La3ZnAlS7 (P63), Lu substituting for La, 1 in 12 by r2SCAN => lattice constant a 10.20 Å, lattice constant c 6.166 Å, mean distance from the doped site to its 10 nearest neighbours 3.063 Å, change in volume per atom -0.916 %
FrRb2TaTe4 (I-42m) by PBEsol => calculated band gap 1.31 eV
ErH₃O₃ (No. 176), (0001) surface plane, 5.2 Å film by PBEsol (remark: not the ground state) => largest spin moment on one atom 2.850 μB
hafnium selenide HfSe₂ (No. 166), nanosheet, 2 layers by rVV10 => cleavage energy 0.37 J/m²
Mg₃S₂Se (No. 71) by RS-DDH => calculated widest gap near the Fermi level 3.575 eV, calculated gap between filled and empty levels 3.575 eV
brannerite-type ZnV2O6 (C2/m) by PBEsol+U => calculated band gap 2.39 eV [measured: band gap = 2.09 eV (powder, diffuse reflectance)]
MoCoGa intermetallic (No. 107), neutral V_Ga defect, 27-atom cell by HSE06 (remark: doubtful) => net spin moment of the cell 15.87 μB
CaMgNi₂In₄ intermetallic (No. 38), (010) surface plane, 4.2 Å film by N12 => density of states within about 0.2 eV of the Fermi level 0.614 states/eV per atom
Ag₂GaAl₄ intermetallic (No. 166), (112̄0) surface plane, 7.5 Å film by MS-PBEl (remark: doubtful) => density of states within about 0.2 eV of the Fermi level 0.311 states/eV per atom
MgScPd6 (P4/mmm), neutral Mg vacancy, 32-atom cell, from the pure elements by BEEF-vdW (remark: doubtful: it includes the strain energy of another functional's geometry) => formation energy 2.84 eV
SrFeRhP2 (I-4m2) by PBEsol => volume 17.0 Å³ per atom
Na3Cu3P2Se7S (P1) by r2SCAN => energy of mixing from Na3Cu3P2S8 and Na3Cu3P2Se8 in the P1 structure -0.810 meV/atom
Au₃InSnBi intermetallic (No. 146), neutral In_Bi defect, 24-atom cell by PBEsol => density of states within about 0.4 eV of the Fermi level 0.418 states/eV per atom
InGa₄Bi intermetallic (No. 191), (112̄0) surface plane, 9.5 Å film by PBEsol+D3 => work function 4.07 eV
Ta₄C₂SbAs (No. 187), (112̄0) surface plane, 8.3 Å film by HSE06 => calculated band gap 0.00 eV
strontium zinc fluoride SrZn₂F₆ (No. 162), neutral V_Zn defect, 27-atom cell by r²SCAN+D4 => net spin moment of the cell 2 μB, largest spin moment on one atom 0.195 μB
hafnium titanium molybdenum nitride HfTi₂MoN₄ (No. 164) by rMS-RPBEl => density of states within about 0.4 eV of the Fermi level 0.444 states/eV per atom
yttrium palladium antimonide YPd₂Sb (No. 194), (101̄0) surface plane, 11.7 Å film by optB88-vdW => calculated band gap 0.00 eV
BaIr₂In₅ intermetallic (No. 71), (100) surface plane, 8.7 Å film by r2SCAN => work function 4.00 eV
BaSrAgBi intermetallic (No. 216), (110) surface plane, 8.6 Å film by r²SCAN+SOC => ionization potential 2.87 eV
sodium mercury lead antimonide NaHgPbSb (No. 216), Sn_Sb defect, 1 in 8 by HSE06 => calculated gap between filled and empty levels 0.000 eV
sodium hafnium iodide Na₂HfI₆, nanosheet by r2SCAN => electron affinity 4.02 eV
Bi₂Pd intermetallic (No. 225), neutral V_Bi defect, 24-atom cell by HSE06 => density of states within about 0.4 eV of the Fermi level 0.397 states/eV per atom
NaAg2AsO4 (I-42m), (100) surface, 4.9 Å film by r²SCAN+D3(BJ)-ATM => electron affinity 3.50 eV